Computed values

| Formula | Symmetry | Case | Functional | Remark | Result | experiment |
|---|---|---|---|---|---|---|
| ScAgBr<sub>4</sub> (scandium silver bromide) | P2/m | - | DFT (LDA) | doubtful | electron effective mass m* 1.43 m₀ | - |
| MoReTe<sub>4</sub> (molybdenum rhenium telluride) | Cm | - | r2SCAN+rVV10 | - | mean density of states in a window of roughly ±0.2 eV centred on E<sub>F</sub> 0.403 states/eV per atom | - |
| In<sub>3</sub>GaAl<sub>2</sub>N<sub>6</sub> (indium gallium aluminum nitride) | P3m1 | - | vdW-DF-C09 | - | electron effective mass m* 0.11 m₀ | - |
| Al<sub>3</sub>P<sub>2</sub>As | Imm2 | - | DFT-PBE | - | K<sub>0</sub> 76 GPa | - |
| BaZrPI | R3m | -0.8% equibiaxial strain in (10-10) | DFT-PBEsol | - | atomic volume 28 Å³/atom | - |
| MoTe2 | P21/m | -1.6% biaxial strain in the (001) plane | PBE+D3(BJ) | - | atomic volume 24 Å³/atom | unstrained MoTe2 (P63/mmc): volume 24.96 Å³/atom (diffraction) |
| Ga<sub>4</sub>Al<sub>4</sub>N<sub>7</sub>As | Pm | +0.8% strain applied along the [100] axis | PET-OMat-S (machine-learned potential) | - | total energy per atom referenced to zero strain 0.601 meV per atom; uniaxial stress (tension positive) 1.945 GPa | - |
| ScInSi<sub>2</sub>O<sub>7</sub> | C2 | - | HSEsol | - | calculated band gap 5.1 eV | - |
| NbTi<sub>3</sub>Si<sub>2</sub>Ge<sub>2</sub> | Pmmm | -0.75% strain applied along the [001] axis | DFT (LDA) | - | mean density of states in a window of roughly ±0.2 eV centred on E<sub>F</sub> 0.598 states/eV per atom; total energy per atom referenced to zero strain 0.328 meV per atom; uniaxial stress (tension positive) -1.050 GPa | - |
| CaZnSeTe | P3m1 | - | DFT-PBEsol | - | frequency of the lowest Γ-point optical mode (negative values denote imaginary frequencies) 31.21 1/cm; direction-averaged optical dielectric constant 6.265; long-wavelength index of refraction (isotropic average) 2.503 | - |
| ordered Ge<sub>0.75</sub>Si<sub>0.25</sub> | R-3m | +3% equibiaxial strain in (0001) | DFT-PBEsol | - | out-of-plane strain ε<sub>⊥</sub> for the (0001) orientation -1.139 % | - |
| GaInAsSb | R3m | pressure: 1 GPa | DFT (LDA) | - | atomic volume 28 Å³/atom | - |